First-principles data

[r2SCAN] tetragonal Sr2Bi (space group I4/mmm, No. 139): mean atomic volume = 39.5 Å3/atom [experimental value: volume 36.98 Å³/atom (diffraction)]
[GW (G0W0@HSE06)] α-zinc diphosphide (space group P43212, No. 96): calculated VBM–CBM gap = 2.44 eV [experimental value: band gap 2.21 eV (optical spectra)]
[r2SCAN] trigonal Ca2GeO4 (calcium orthogermanate) (space group P-3m1, No. 164): rigidity modulus = 45 GPa, E = 116 GPa
[r²SCAN+rVV10] monoclinic K2TeI6 (potassium hexaiodotellurate) (space group P21/c, No. 14), (100) surface plane: surface energy σ = 0.16 J m-2
[HSE06+D3] rhombohedral ScGeSe3 (space group R-3, No. 148): total magnetic moment per atom = 0.00 μB/atom
[r²SCAN+rVV10] CaAl2Si2-type BaMg2As2: formation enthalpy = -1.15 eV/atom
[r²SCAN+U] orthorhombic MnSnF4 (space group Cmc21, No. 36): formation enthalpy = -2.67 eV/atom
[r2SCAN] monoclinic HfVO4 (space group P2/c, No. 13): mean atomic volume = 10.3 Å3/atom